First-principles data

- AgAlS2 (P3m1), +2.25% shear strain between [0001] and [11-20]: GGA-PBEsol computed minimum direct band gap 1.846 eV; vs experiment: unstrained AgAlS2 (I-42d): band gap = 3.13 eV (single crystal, room-temperature gap)
- ordered Sc0.5Al0.5N (Cmmm, No. 65): HSE computed minimum direct band gap 2.166 eV
- RbBrF2 (P63/mmc), +1% biaxial strain in the (0001) plane: HSE computed minimum direct band gap 4.662 eV, ΔE vs. the undeformed cell 0.305 meV/atom, mean in-plane stress (negative in compression) 0.175 GPa
- ordered Hf0.75Zr0.25Se2 (P2/m, No. 10): HSE computed minimum direct band gap 0.676 eV
- chalcopyrite AgGaS2 (I-42d), +1.5% biaxial strain in the (110) plane: HSE computed minimum direct band gap 2.175 eV, ΔE vs. the undeformed cell 3.202 meV/atom, mean in-plane stress (negative in compression) 1.562 GPa; vs experiment: unstrained AgGaS2 (chalcopyrite, I-42d): band gap = 2.75 eV
- 1T-hafnium(IV) selenide, under an applied pressure of 1 GPa: rVV10 computed minimum direct band gap 1.289 eV; vs experiment: HfSe2 (1T, P-3m1) at ambient pressure: smallest direct gap = 2.02 eV (reflectivity)
- MgAc2O4 (I4/mmm, No. 139): HSE computed minimum direct band gap 4.078 eV, Hill-averaged shear modulus GH 82.14 GPa, polycrystalline Young's modulus (Hill) 206.6 GPa, single-crystal elastic constant C11 258.9 GPa, single-crystal elastic constant C12 62.61 GPa, single-crystal elastic constant C13 95.97 GPa
- BaPdTe2O6 (C2/c, No. 15): r²SCAN computed minimum direct band gap 2.161 eV